{"formula": "germanous oxide", "sg": "P212121", "case": "temperature: 600 K", "xc": "r2SCAN meta-GGA", "phonon thermal conductivity along the a axis [W/(m K)]": 1.5, "lattice thermal conductivity along the b axis [W/(m K)]": 1.4, "c-axis lattice thermal conductivity [W/(m K)]": 1.6}
{"formula": "Ca2ZnSbAs", "sg": "P21/m", "case": "temperature: 300 K", "xc": "r2SCAN+rVV10", "phonon thermal conductivity along the a axis [W/(m K)]": 1.7, "lattice thermal conductivity along the b axis [W/(m K)]": 3.4, "c-axis lattice thermal conductivity [W/(m K)]": 1.2}
{"formula": "ordered Ba0.2Sr0.8O", "sg": "C2/m", "case": "temperature: 300 K", "xc": "r2SCAN meta-GGA", "phonon thermal conductivity along the a axis [W/(m K)]": 4.1, "lattice thermal conductivity along the b axis [W/(m K)]": 5.0, "c-axis lattice thermal conductivity [W/(m K)]": 3.8}
{"formula": "chalcopyrite BeSnAs2", "sg": "I-42d", "case": "at 300 K", "xc": "r2SCAN meta-GGA", "phonon thermal conductivity along the a axis [W/(m K)]": 27, "lattice thermal conductivity along the b axis [W/(m K)]": 27, "c-axis lattice thermal conductivity [W/(m K)]": 24}
{"formula": "lithium barium aluminum sulfide LiBa2AlS4", "sg": "P21/m", "case": "temperature: 300 K", "xc": "r2SCAN+rVV10", "lattice thermal conductivity κL [W/(m K)]": 1.3, "κL (isotopically pure) [W/(m K)]": 1.4, "lattice thermal conductivity of a polycrystal with 100 nm grains [W/(m K)]": 1.0, "phonon thermal diffusivity [mm²/s]": 0.89, "volumetric heat capacity at constant volume [MJ/(m³ K)]": 1.51, "heat-capacity-weighted anharmonic phonon linewidth as a percentage of frequency": 4.2}
{"formula": "TiSb3S8", "sg": "R-3m", "case": "temperature: 600 K", "xc": "r2SCAN+rVV10", "remark": "metallic, and in good metals electrons carry most of the heat; the lattice part leaves out scattering by electrons, so may be too high", "lattice thermal conductivity κL [W/(m K)]": 2.6, "κL (isotopically pure) [W/(m K)]": 2.6, "lattice thermal conductivity of a polycrystal with 100 nm grains [W/(m K)]": 1.9, "phonon thermal diffusivity [mm²/s]": 1.5, "volumetric heat capacity at constant volume [MJ/(m³ K)]": 1.77, "heat-capacity-weighted anharmonic phonon linewidth as a percentage of frequency": 6.9}
{"formula": "titanium pyroarsenate", "sg": "C2/c", "case": "temperature: 600 K", "xc": "r2SCAN meta-GGA", "lattice thermal conductivity κL [W/(m K)]": 3.4, "κL (isotopically pure) [W/(m K)]": 3.4, "lattice thermal conductivity of a polycrystal with 100 nm grains [W/(m K)]": 2.8, "phonon thermal diffusivity [mm²/s]": 1.1, "volumetric heat capacity at constant volume [MJ/(m³ K)]": 2.94, "heat-capacity-weighted anharmonic phonon linewidth as a percentage of frequency": 3.8}
{"formula": "delafossite CuScO2", "sg": "R-3m", "case": "at 600 K", "xc": "r2SCAN meta-GGA", "phonon thermal conductivity along the a axis [W/(m K)]": 8.3, "lattice thermal conductivity along the b axis [W/(m K)]": 8.3, "c-axis lattice thermal conductivity [W/(m K)]": 12}
{"formula": "RbYbO2", "sg": "R-3m", "case": "at 600 K", "xc": "r2SCAN meta-GGA", "phonon thermal conductivity along the a axis [W/(m K)]": 4.9, "lattice thermal conductivity along the b axis [W/(m K)]": 4.9, "c-axis lattice thermal conductivity [W/(m K)]": 2.4}
{"formula": "Mg3SeS2", "sg": "Immm", "case": "temperature: 600 K", "xc": "r2SCAN meta-GGA", "phonon thermal conductivity along the a axis [W/(m K)]": 3.2, "lattice thermal conductivity along the b axis [W/(m K)]": 3.1, "c-axis lattice thermal conductivity [W/(m K)]": 2.7}
{"formula": "Sr2ZnAsN", "sg": "P21/m", "case": "temperature: 300 K", "xc": "r2SCAN meta-GGA", "phonon thermal conductivity along the a axis [W/(m K)]": 3.3, "lattice thermal conductivity along the b axis [W/(m K)]": 5.2, "c-axis lattice thermal conductivity [W/(m K)]": 2.6}
{"formula": "orthorhombic lanthanum disulphide", "case": "temperature: 600 K", "xc": "r2SCAN meta-GGA", "phonon thermal conductivity along the a axis [W/(m K)]": 1.6, "lattice thermal conductivity along the b axis [W/(m K)]": 1.4, "c-axis lattice thermal conductivity [W/(m K)]": 1.5}
{"formula": "nevskite (BiSe)", "sg": "P-3m1", "case": "at 300 K", "xc": "r2SCAN+rVV10", "lattice thermal conductivity κL [W/(m K)]": 1.5, "κL (isotopically pure) [W/(m K)]": 1.5, "lattice thermal conductivity of a polycrystal with 100 nm grains [W/(m K)]": 1.2, "phonon thermal diffusivity [mm²/s]": 1.1, "volumetric heat capacity at constant volume [MJ/(m³ K)]": 1.35, "heat-capacity-weighted anharmonic phonon linewidth as a percentage of frequency": 3.4, "measured": "thermal conductivity = 0.6 W/(m K) (300 K, less the electrons' part)"}
{"formula": "TiRhSn intermetallic", "sg": "Cm", "case": "temperature: 600 K", "xc": "r2SCAN meta-GGA", "lattice thermal conductivity κL [W/(m K)]": 3.9, "κL (isotopically pure) [W/(m K)]": 4.0, "lattice thermal conductivity of a polycrystal with 100 nm grains [W/(m K)]": 2.8, "phonon thermal diffusivity [mm²/s]": 1.8, "volumetric heat capacity at constant volume [MJ/(m³ K)]": 2.20, "heat-capacity-weighted anharmonic phonon linewidth as a percentage of frequency": 1.5}
{"formula": "copper(II) niobate", "sg": "P-1", "case": "temperature: 600 K", "xc": "r2SCAN meta-GGA", "phonon thermal conductivity along the a axis [W/(m K)]": 4.8, "lattice thermal conductivity along the b axis [W/(m K)]": 4.6, "c-axis lattice thermal conductivity [W/(m K)]": 3.3}
{"formula": "beta-cerium disulfide", "case": "temperature: 300 K", "xc": "r2SCAN meta-GGA", "lattice thermal conductivity κL [W/(m K)]": 2.8, "κL (isotopically pure) [W/(m K)]": 2.8, "lattice thermal conductivity of a polycrystal with 100 nm grains [W/(m K)]": 2.1, "phonon thermal diffusivity [mm²/s]": 1.6, "volumetric heat capacity at constant volume [MJ/(m³ K)]": 1.70, "heat-capacity-weighted anharmonic phonon linewidth as a percentage of frequency": 1.8}